{"formula": "MoCu intermetallic", "sg": "Pnma, No. 62", "xc": "vdW-DF3-opt1", "density of states within about 0.4 eV of the Fermi level [states/eV per atom]": 0.683, "energy relative to the Pmma structure [meV/atom]": 11.16}
{"formula": "LaFeSi2 (lanthanum iron silicide)", "sg": "Cmcm, No. 63", "xc": "GGA-PBEsol", "density of states within about 0.2 eV of the Fermi level [states/eV per atom]": 0.573}
{"formula": "Sc2Ti2Ir3 intermetallic", "sg": "R-3m, No. 166", "case": "+1.5% strain applied along the [1-100] axis", "xc": "GGA-PBEsol", "volume [Å³ per atom]": 17.2}
{"formula": "Fe3Mo intermetallic", "sg": "Pm-3n, No. 223", "xc": "PET-OMat-S (machine-learned potential)", "formation energy [eV per atom]": 0.10}
{"formula": "GaCl3", "sg": "P-1", "case": "at 2 GPa", "xc": "LDA", "remark": "doubtful", "volume [Å³ per atom]": 21.3, "measured": "GaCl3 (C2/m) at ambient pressure: volume 29.31 Å³/atom (diffraction)"}
{"formula": "Cu4PbSiS4Se2", "sg": "Cm, No. 8", "xc": "r²SCAN", "density of states within about 0.4 eV of the Fermi level [states/eV per atom]": 0.320}
{"formula": "CaMoSe4 (calcium molybdenum selenide)", "sg": "I41/a, No. 88", "xc": "HSE", "density [g/cm³]": 4.464, "mean distance to the nearest neighbour [Å]": 2.432, "lattice constant a [Å]": 6.419, "lattice constant c [Å]": 16.32, "mean distance from the Se site to its first shell of neighbours [Å]": 2.307}
{"formula": "Ni3Pd2Al intermetallic", "sg": "C2/m, No. 12", "case": "same cell size and shape as Ni3Cu2Al", "xc": "GGA-PBEsol", "density of states within about 0.2 eV of the Fermi level [states/eV per atom]": 0.880}